{"compound": "Au3Zn", "space_group": "Immm, #71", "method": "PBEsol", "volume [Å^3/atom]": 16.4, "experimental value": "Au3Zn (Cmce): volume 16.26 Å³/atom (diffraction)"}
{"compound": "NaCa2GaO4", "space_group": "I-42m, #121", "method": "HSE12", "volume [Å^3/atom]": 15.0}